Computed values

Q: What does PW91 give for Cs<sub>4</sub>BiTaBr<sub>12</sub> in P-3m1, #164?
A: The calculated E<sub>g</sub>^dir is 1.016 eV.

Q: What does PBE0 give for SnMoS<sub>4</sub> in P-6m2, #187?
A: The calculated E<sub>g</sub>^dir is 2.128 eV.

Task: estimate the DFT (r2SCAN) result for ZnSnTe2 in P-6m2 (remark: doubtful).
Answer: calculated E<sub>g</sub>^dir 0.480 eV

Task: estimate the HSE06@PBE result for ditantalum pentoxide in Pmmn, #59.
Answer: calculated E<sub>g</sub>^dir 4.703 eV
Experiment gives Ta2O5 (Amm2) a band gap of 4.0 eV (powder, diffuse reflectance).

Q: What does HSEsol give for Sn<sub>4</sub>S<sub>3</sub>Se<sub>5</sub> in Cm, #8 (+1% biaxial strain in the (100) plane)?
A: The calculated E<sub>g</sub>^dir is 1.227 eV.

Task: estimate the revPBE+D3 result for Ag<sub>2</sub>InGaSe<sub>4</sub> in I-4, #82 (-2.4% biaxial strain in the (110) plane).
Answer: calculated E<sub>g</sub>^dir 0.460 eV
In the lab, unstrained AgGa0.5In0.5Se2 (alloy, I-42d) shows a band gap of 1.4 eV (optical transmission edge).

Q: What does DFT (LDA) give for Na2HgO2 in I4/mmm (+1.2% shear strain between [100] and [001])?
A: The calculated E<sub>g</sub>^dir is 1.754 eV.

Task: estimate the HSE06@PBE result for α-trisilicon tetranitride in P31c, #159 (-1% biaxial strain in the (11-20) plane).
Answer: calculated E<sub>g</sub>^dir 6.082 eV
When unstrained Si3N4 (P31c) is measured, the optical gap is 5.6 eV (powder, diffuse reflectance edge).